Calculated properties

When SrNiAl2 (R3m) is calculated with r²SCAN, the cell volume per atom is 22.2 Å3/atom.
When Mg₂HfZn₃ (P4/mmm) is calculated with GGA-PBEsol, the cell volume per atom is 17.1 Å3/atom.
We ran PET-OMat-S (machine-learned potential) on Cu₇GaAl₄ (P1̄) and found that its cell volume per atom is 13.1 Å3/atom.
We ran PET-OMat-S (machine-learned potential) on La2RuCo3 (P63/mmc) and found that its cell volume per atom is 17.0 Å3/atom.
We ran GGA-PBEsol on WCo₄ (I4/m) and found that its cell volume per atom is 11.1 Å3/atom.
We ran HSE06 on Fr2Cs2CuBr3 (Cmmm) and found that its cell volume per atom is 51.9 Å3/atom.
When Rb₅CuO₂Te (P4/mmm) is calculated with SCAN, the cell volume per atom is 32.6 Å3/atom.
We ran PET-OMat-S (machine-learned potential) on Sr₂Zn₂In₅Ga (Amm2) and found that its cell volume per atom is 25.9 Å3/atom.
When Hf2Zr2NbN5 (I4mm) is calculated with MACE-MPA-0 (machine-learned potential), the cell volume per atom is 11.8 Å3/atom.
We ran GGA-PBEsol on Ca₅In (P1̄) and found that its cell volume per atom is 35.7 Å3/atom.
When ScRhCuSi₂ (I4̄m2) is calculated with GGA-PBEsol, the cell volume per atom is 14.7 Å3/atom.
We ran r²SCAN on Rb2MoWBr12 (R-3m) and found that its cell volume per atom is 33.6 Å3/atom.
We ran rVV10 on GeAs₂ (Pbam) and found that its cell volume per atom is 25.1 Å3/atom.
We ran LAK on Mg₄Te₃S (Cm) and found that its cell volume per atom is 31.3 Å3/atom.
We ran GGA-PBEsol on HfTi₂C (Cmmm) and found that its cell volume per atom is 15.2 Å3/atom.
When Al₂AsBi (I4̄2d) is calculated with HSE06, the cell volume per atom is 27.0 Å3/atom.
When FeCoPt₄Ni₃ (Cm) is calculated with PET-OMat-S (machine-learned potential), the cell volume per atom is 13.0 Å3/atom.
When Co₁₂Ni₃Pd (P6̄m2) is calculated with EAM (force field), the cell volume per atom is 11.4 Å3/atom.
We ran GGA-PBEsol on Ti₃Cu₄Si₄ (Immm) and found that its cell volume per atom is 13.3 Å3/atom.
We ran HSE06+D3 on Ba₂SI₂ (C2/m) and found that its cell volume per atom is 43.2 Å3/atom.
When MgInBr₃ (Pnma) is calculated with GGA-PBEsol, the cell volume per atom is 27.7 Å3/atom. Experimentally, it has a volume of 28.69 Å³/atom (diffraction).
When Sr₂Pd₄P₃ (I4̄m2) is calculated with r²SCAN, the cell volume per atom is 19.0 Å3/atom.
We ran r²SCAN on FeCo2Ga4 (I4/mmm) (remark: doubtful) and found that its cell volume per atom is 13.2 Å3/atom.
We ran BEEF-vdW on ZrNbIr₁₀ (C2/m) and found that its cell volume per atom is 15.3 Å3/atom.